Simulation summary

GdInAl3 (I4mm) by PBEsol+SOC (remark: not the ground state) -> magnetic moment 1.38 μB per atom
Co3Si (Pm-3m), +1.5% biaxial strain in the (111) plane, other dimensions held by DFT-PBEsol -> magnetic moment 0.32 μB per atom
MgRhF6 (R-3, #148) by HISS -> magnetic moment 0.12 μB per atom
AgNi2AlO4 (I-42m, #121), fixed AgZn2AlO4 cell by hybrid DFT (HSE06) -> magnetic moment 0.50 μB per atom
FeGaPb (F-43m, #216) by DFT (r2SCAN) (remark: not the ground state) -> magnetic moment 0.81 μB per atom
tetragonal rutile VO2 by WC -> magnetic moment 0.33 μB per atom
Rb2MoH4Br2 (I4/mmm, #139) by r²SCAN+rVV10 -> magnetic moment 0.22 μB per atom
pyrochlore Lu2V2O7 (Fd-3m) by r²SCAN-L -> magnetic moment 0.18 μB per atom; vs experiment: net moment 0.176 μB/atom (at 5 K, by magnetisation measurements, on a polycrystal)
Ta2FeZn3 (R-3m) by DFT-PBEsol (remark: not the ground state) -> magnetic moment 0.00 μB per atom
ordered Zr0.5Ti0.5F3 (Fm-3m, #225) by SOGGA (remark: not the ground state) -> magnetic moment 0.25 μB per atom
VSe2 (R3m, #160), P = 4 GPa by PBEsol+SOC -> magnetic moment 0.25 μB per atom
ordered TiZn0.75Hg0.25 (I4/mmm, #139) by hybrid DFT (HSE06) -> magnetic moment 0.49 μB per atom
Ag2CdVTe4 (I-42m), -1.5% uniaxial strain along [001], other dimensions held by HISS (remark: doubtful: it relaxed to a cell whose proportions differ from the given one's by over 8%) -> magnetic moment 0.13 μB per atom
PbSc2RuO6 (R3, #146), +2% biaxial (0001) strain at constant perpendicular cell length by DFT (r2SCAN) -> magnetic moment 0.20 μB per atom
Fr2MoAgCl6 (Fm-3m, #225), fixed Fr2MoAgBr6 cell by optPBE-vdW -> magnetic moment 0.30 μB per atom
LaOsH6 (R-3m), on the lattice of ThOsH6 by DFT-PBEsol -> magnetic moment 0.12 μB per atom
EuRhSi (P4/nmm, #129) by PBEsol+U -> magnetic moment 2.45 μB per atom
PbRuTeO6 (P312, #149), biaxial ε_∥ = +1%, (0001) plane by DFT (r2SCAN) -> magnetic moment 0.22 μB per atom
VAu (P4/nmm, #129), P = 16 GPa by revTPSS -> magnetic moment 0.28 μB per atom
MoFe2AlN (P4/mmm) by hybrid DFT (HSE06) (remark: doubtful) -> magnetic moment 0.83 μB per atom
BaLaV2O5 (P4/mmm, #123) by PBEsol+SOC -> magnetic moment 0.38 μB per atom
YMn2Si2 (Fmmm, #69) by DFT-PBEsol (remark: doubtful: it relaxed to a cell whose proportions differ from the given one's by over 8%) -> magnetic moment 0.67 μB per atom
B2 CoHf (Pm-3m), on the lattice of CoIn by optPBE-vdW -> magnetic moment 0.22 μB per atom
Hf2CrN (P-3m1) by rMGGAC -> magnetic moment 0.00 μB per atom
LiFeF4 (Cmmm), -0.8% uniaxial strain along [100] by hybrid DFT (HSE06) -> magnetic moment 0.00 μB per atom
Zr2Ti2CoIrSi4 (C222) by BEEF-vdW -> magnetic moment 0.14 μB per atom
MoHgInF6 (P312, #149) by r²SCAN+rVV10 (remark: doubtful: it relaxed to a cell whose proportions differ from the given one's by over 8%) -> magnetic moment 0.11 μB per atom
Ba2IrPdO6 (Fm-3m, #225) by hybrid DFT (HSE06) (remark: not the ground state) -> magnetic moment 0.50 μB per atom
ZrCo2P2 (I4/mmm, #139) by DFT (r2SCAN) -> magnetic moment 0.26 μB per atom
Ti3Co2Cu (P4/mmm, #123) by DFT-PBEsol -> magnetic moment 0.00 μB per atom
Ba2SrRuO6 (I4/m, #87), biaxial ε_∥ = -1.5%, (001) plane by DFT-PBEsol (remark: not the ground state) -> magnetic moment 0.20 μB per atom
wolframite-type NiMoO4 (P2/c) by optB88-vdW (remark: not the ground state) -> magnetic moment 0.33 μB per atom